Task: estimate the DFT (PBEsol) result for rutile HfO2 (P42/mnm) (remark: doubtful; without LO-TO splitting).
Answer: ω<sub>max</sub>(Γ) 799 cm^-1
As measured, HfO2 (P21/c) has a highest zone-centre phonon of 773 cm⁻¹ (Raman scattering).

Q: What does DFT (PBEsol) give for cesium copper selenide (CsCuSe) (P6<sub>3</sub>/mmc, No. 194) (remark: without LO-TO splitting)?
A: The ω<sub>max</sub>(Γ) is 189 cm^-1.

Q: What does Stillinger-Weber (force field) give for Hg2Zn3Se3Te2 (R3m) (remark: without LO-TO splitting)?
A: The ω<sub>max</sub>(Γ) is 312 cm^-1.

Task: estimate the r2SCAN+D3(BJ) result for C2Cl4N3P (Cmcm) (at 4 GPa) (remark: without LO-TO splitting).
Answer: ω<sub>max</sub>(Γ) 1566 cm^-1

Q: What does PET-OMat-S (machine-learned potential) give for Pd4Cu2InGa (I4/mmm) (remark: without LO-TO splitting)?
A: The ω<sub>max</sub>(Γ) is 233 cm^-1.

Task: estimate the DFT (PBEsol) result for ordered Mg<sub>0.5</sub>Hg<sub>0.5</sub>S<sub>0.25</sub>Se<sub>0.75</sub> (R3m, No. 160) (remark: without LO-TO splitting).
Answer: ω<sub>max</sub>(Γ) 349 cm^-1

Q: What does EAM (force field) give for TaNiAgAl (F-43m) (remark: without LO-TO splitting)?
A: The ω<sub>max</sub>(Γ) is 244 cm^-1.

Q: What does MACE-MPA-0 (machine-learned potential) give for intermetallic NiPd<sub>2</sub>Fe (P4/mmm, No. 123) (remark: without LO-TO splitting)?
A: The ω<sub>max</sub>(Γ) is 216 cm^-1.

Task: estimate the DFT (PBEsol) result for As1 Cl3 Cu3 (Pm, No. 6) (remark: without LO-TO splitting).
Answer: ω<sub>max</sub>(Γ) 301 cm^-1

Task: estimate the MACE-MPA-0+D3(BJ) (machine-learned potential) result for Ag2 Ba2 S2 Se1 (C2/m, No. 12) (remark: without LO-TO splitting).
Answer: ω<sub>max</sub>(Γ) 237 cm^-1

Task: estimate the MACE-MPA-0+D3(BJ) (machine-learned potential) result for Ga2 Se1 Si1 (I-42d, No. 122) (remark: without LO-TO splitting).
Answer: ω<sub>max</sub>(Γ) 341 cm^-1

Task: estimate the MACE-MPA-0 (machine-learned potential) result for Pt3Ni3GeSi2 (I-4m2) (remark: without LO-TO splitting).
Answer: ω<sub>max</sub>(Γ) 359 cm^-1

Q: What does GAM give for B6 N3 P1 Sb2 (P3m1, No. 156) (remark: without LO-TO splitting)?
A: The ω<sub>max</sub>(Γ) is 1145 cm^-1.

Task: estimate the GFN1-xTB (tight binding) result for ordered InP<sub>0.5</sub>As<sub>0.5</sub> (R-3m, No. 166) (remark: without LO-TO splitting).
Answer: ω<sub>max</sub>(Γ) 375 cm^-1

Task: estimate the MACE-MPA-0+D3(BJ) (machine-learned potential) result for magnesium zirconium telluride (MgZrTe<sub>2</sub>) (P6<sub>3</sub>/mmc, No. 194) (remark: without LO-TO splitting).
Answer: ω<sub>max</sub>(Γ) 236 cm^-1

Task: estimate the MACE-MPA-0 (machine-learned potential) result for Cu2CdGeS3Te (Cm) (remark: without LO-TO splitting).
Answer: ω<sub>max</sub>(Γ) 310 cm^-1

Task: estimate the SevenNet-0 (machine-learned potential) result for strontium iridium cobalt silicide (Sr<sub>2</sub>IrCoSi<sub>2</sub>) (P-4m2, No. 115) (remark: doubtful: it relaxed to a cell whose proportions differ from the given one's by over 8%; without LO-TO splitting).
Answer: ω<sub>max</sub>(Γ) 370 cm^-1

Task: estimate the MACE-MPA-0 (machine-learned potential) result for intermetallic Nb<sub>2</sub>CoAl<sub>3</sub> (R-3m, No. 166) (remark: without LO-TO splitting).
Answer: ω<sub>max</sub>(Γ) 457 cm^-1

Q: What does DFT (r2SCAN) give for an isolated sheet of Ge1 Se1 Te1 (strained +1% along both in-plane axes) (remark: without LO-TO splitting)?
A: The ω<sub>max</sub>(Γ) is 242 cm^-1.

Task: estimate the SevenNet-l3i5 (machine-learned potential) result for intermetallic Ag<sub>2</sub>Cu<sub>5</sub> (C2/c, No. 15) (remark: without LO-TO splitting).
Answer: ω<sub>max</sub>(Γ) 222 cm^-1

Q: What does r2SCAN+D3(BJ) give for C<sub>10</sub>H<sub>12</sub>Br<sub>2</sub>CuN<sub>4</sub>O<sub>2</sub> (P-1, No. 2) (external pressure of 2 GPa) (remark: without LO-TO splitting)?
A: The ω<sub>max</sub>(Γ) is 3239 cm^-1.

Task: estimate the SevenNet-0 (machine-learned potential) result for C1 Mo3 N3 Nb1 (P3m1, No. 156) (remark: without LO-TO splitting).
Answer: ω<sub>max</sub>(Γ) 683 cm^-1

Task: estimate the PET-OMat-S (machine-learned potential) result for MgZrPdCd (F-43m) (remark: without LO-TO splitting).
Answer: ω<sub>max</sub>(Γ) 230 cm^-1

Q: What does PET-OMat-S (machine-learned potential) give for Hg3ZnSe2Te2 (R3m) (remark: without LO-TO splitting)?
A: The ω<sub>max</sub>(Γ) is 171 cm^-1.

Q: What does AM05 give for NbMo (Pm-3m) (remark: without LO-TO splitting)?
A: The ω<sub>max</sub>(Γ) is 261 cm^-1.

Q: What does PET-MAD-S 1.6 (machine-learned potential) give for intermetallic Hf<sub>4</sub>InBi (Cmmm, No. 65) (remark: without LO-TO splitting)?
A: The ω<sub>max</sub>(Γ) is 159 cm^-1.

Task: estimate the PET-MAD-S 1.6 (machine-learned potential) result for As1 H1 Mg1 Ra1 (P3m1, No. 156) (remark: without LO-TO splitting).
Answer: ω<sub>max</sub>(Γ) 1020 cm^-1

Task: estimate the DFT (PBEsol) result for scandium ruthenium carbide (Sc<sub>2</sub>Ru<sub>6</sub>C) (Fm-3m, No. 225) (remark: without LO-TO splitting).
Answer: ω<sub>max</sub>(Γ) 512 cm^-1

Task: estimate the DFT (r2SCAN) result for sodium niobium oxide (NaNbO<sub>3</sub>) (Pm-3m, No. 221) (external pressure of 4 GPa) (remark: without LO-TO splitting).
Answer: ω<sub>max</sub>(Γ) 566 cm^-1

Q: What does rVV10 give for tungsten molybdenum tantalum selenide (WMo<sub>2</sub>TaSe<sub>8</sub>) (P3m1, No. 156) (remark: without LO-TO splitting)?
A: The ω<sub>max</sub>(Γ) is 323 cm^-1.

Q: What does DFT (PBEsol) give for sodium lutetium chloride (Na<sub>3</sub>LuCl<sub>6</sub>) (R-3, No. 148) (remark: without LO-TO splitting)?
A: The ω<sub>max</sub>(Γ) is 275 cm^-1.

Q: What does r2SCAN+D3(BJ) give for C<sub>6</sub>H<sub>4</sub>N<sub>2</sub>Se (P2<sub>1</sub>/c, No. 14) (external pressure of 1.5 GPa) (remark: without LO-TO splitting)?
A: The ω<sub>max</sub>(Γ) is 3220 cm^-1.